First-principles data

- 4H-Ge [P63/mmc], -2.4% uniaxial strain along [11-20]: GFN1-xTB (tight binding) volume 24.1 Å³/atom [experiment: unstrained Ge (Fd-3m): volume 22.63 Å³/atom (diffraction)]
- Cd2SSe [R3m], +3% biaxial strain in the (0001) plane: WC calculated band gap 0.49 eV